HgBr2 (I-42d, #122)
functional: r2SCAN+rVV10
calculated density: 6.17 g/cc
cohesive energy (E_coh): 1.73 eV atom⁻¹
experimental value: HgBr2 (Cmc21): density = 6.11 g/cm³ (298 K), cohesive energy = 109.1 kcal/mol (298 K)

KSn3P3 (P3m1)
functional: r2SCAN+rVV10
net magnetization: 0.00 μB/atom

PdBi (P63/mmc, #194)
functional: r2SCAN+rVV10
max. plasma freq.: 7.37 eV
ratio of the highest to the intermediate plasma energy ħω_p: 1.0

Re2O5(SO4)2 (Pbcm)
functional: r2SCAN+rVV10
net magnetization: 0.00 μB/atom

TlTaOI4 (C2, #5)
functional: HSE06
computed energy gap: 1.30 eV

Sr2NbO4 (P4/mmm, #123), wavelength: 633, thickness: 10
functional: r2SCAN+rVV10, from the optical spectrum
plasma frequency of the conduction electrons: 3.20 eV

TaNiTe5 (Cmcm, #63)
functional: r2SCAN+rVV10
volume: 26.7 Å³/atom

RbAgThF6 (P-6, #174), wavelength: 1064
functional: crystal optics for second-harmonic generation (r2SCAN's bands, shifted to HSE06's gap)
spatial walk-off in the optimum phase-matching direction for SHG of 1064 nm light: 0.8 degrees
birefringence (λ = 1064 nm): 0.023
minimum phase-matchable second-harmonic wavelength λ_SH: 368 nm

ordered PbI1.5Br0.5 (Pmn21, #31)
functional: r2SCAN+rVV10
calculated density: 6.70 g/cc
E_compound − E_competing phases: 31 meV per atom
cohesive energy (E_coh): 2.79 eV atom⁻¹

melilite-type Ca2ZnSi2O7
functional: r²SCAN
volume: 12.7 Å³/atom
experimental value: volume = 12.80 Å³/atom (diffraction)

RbLa2CuTeSe2S (Cmcm), element: Cu
functional: a learned potential, harmonic, on a structure that the potential relaxed and DFT didn't
lowest Γ-point optical phonon frequency from a machine-learned potential (negative if imaginary): 35 cm⁻¹
maximum phonon frequency at Γ from a machine-learned interatomic potential (no NAC): 321 cm⁻¹
minimum phonon frequency over cell-doubling q-points with a machine-learned interatomic potential (negative values denote imaginary frequencies): 22 cm⁻¹
imaginary soft-mode frequency from an ML potential (most negative value, 0 if none): 0 cm⁻¹
maximum phonon frequency (machine-learning potential): 327 cm⁻¹
MLIP-predicted mean phonon wavenumber: 121 cm⁻¹

GaAl2 (R-3m, #166)
functional: r²SCAN
calculated density: 4.13 g/cc
E_compound − E_competing phases: 32 meV per atom
density of states at the Fermi level: 0.40 per eV per atom